DFT results

Q: What does PET-OMat-S (machine-learned potential) give for kesterite copper zinc tin sulphide?
A: The E_form is -0.5 eV/atom.
As measured, it has a formation enthalpy of -468 kJ/mol, or -0.606 eV per atom (at 298 K, by reaction calorimetry from simple sulphides).

Q: What does MACE-MPA-0 (machine-learned potential) give for Co3Pt7 [C2/m]?
A: The compression modulus is 251 GPa.

Task: estimate the TPSS result for SnGeSTe [Pm] (-3% strain applied along the [010] axis).
Answer: theoretical electronic band gap 0.3 eV

Q: What does r²SCAN+rVV10 give for MoTlOCl4 [C2]?
A: The net spin moment is 0.1 μ_B/atom.

Task: estimate the TASK result for Ca2VO4 [I4/mmm].
Answer: average DOS within approximately ±0.2 eV of the Fermi level 0.235 states/eV per atom, electron spin polarization in an energy window around EF 99.95 % and largest single-site spin moment (m_max) 1.067 μB

Task: estimate the MS-PBEl result for TiMoTaC3 [C2/c] (remark: doubtful: it includes the strain energy of another functional's geometry).
Answer: E_form -0.5 eV/atom

Q: What does HISS give for Au5NiBi [P4/mmm]?
A: The theoretical electronic band gap is 0.0 eV.

Task: estimate the rev-vdW-DF2 result for W2MoSe6 [P-6m2] (at 0.5 GPa).
Answer: electron band mass 0.55 m₀

Q: What does GGA-PBEsol give for MoPO5 [C2/c]?
A: The V/N is 13 Å³ per atom.
Measurements on MoPO5 (Cc) find a volume of 12.23 Å³/atom (300 K, diffraction).

Q: What does r²SCAN give for SrPt2SiGe [I4mm]?
A: The average DOS within approximately ±0.2 eV of the Fermi level is 0.476 states/eV per atom.

Task: estimate the PBEsol+D3 result for Al2SeS [R3m].
Answer: direction-averaged hole mass mh (harmonic mean) 0.464 m₀, G_VRH 21.73 GPa, E_VRH 54.56 GPa, elastic modulus C11 104.2 GPa and elastic modulus C12 28.26 GPa

Task: estimate the GGA-PBEsol result for BaZr4O9 [Pmmn].
Answer: V/N 15 Å³ per atom

Task: estimate the r²SCANh result for HgHO [C2/m].
Answer: theoretical Eg^dir 0.681 eV

Q: What does GGA-PBEsol give for Pd2AuIn4 [C2/m]?
A: The V/N is 21 Å³ per atom.

Q: What does r²SCAN give for CuAgSb2Se4 [Pmn21] (on the lattice of CuAgSb2S4)?
A: The electron band mass is 0.38 m₀.

Task: estimate the r²SCAN+rVV10 result for V2Mn4GeSi [I4mm] (remark: doubtful).
Answer: average DOS within approximately ±0.4 eV of the Fermi level 0.586 states/eV per atom, electron spin polarization in an energy window around EF -88.11 % and largest single-site spin moment (m_max) 1.113 μB

Q: What does SevenNet-l3i5 (machine-learned potential) give for SrCaCoMoO6 [P4/n]?
A: The largest normal-mode wavenumber at the simulation cell's Brillouin-zone center is 781.4 cm^-1 and the ΔE relative to the I-4 configuration is 1.264 meV atom⁻¹.

Q: What does GGA-PBEsol give for PbHgZn2Te4 [P3m1]?
A: The electron band mass is 0.42 m₀.

Task: estimate the MACE-MPA-0 (machine-learned potential) result for Pb7Sn2 [P-31m].
Answer: V/N 31 Å³ per atom

Q: What does r²SCAN give for HfCo2Sn [P42/mmc] (AFM, alternating (110) planes) (remark: doubtful)?
A: The net spin moment is 0.0 μ_B/atom.
In experiments on HfCo2Sn (Fm-3m), the saturation moment per atom is 0.5025 μB (polycrystal, SQUID magnetometry).

Task: estimate the PET-OMat-S (machine-learned potential) result for γ-titanium monoaluminide.
Answer: V/N 16 Å³ per atom

Task: estimate the GGA-PBEsol result for CuGaSnSe4 [Imma].
Answer: E_form -0.4 eV/atom

Q: What does r²SCAN+rVV10 give for Au2Cu3NiGa2 [Amm2]?
A: The E_form is -0.1 eV/atom.

Q: What does GW (G0W0@HSE06) give for PbSnMgTe3 [Imm2] (+1% biaxial strain in the (100) plane)?
A: The theoretical Eg^dir is 1.324 eV.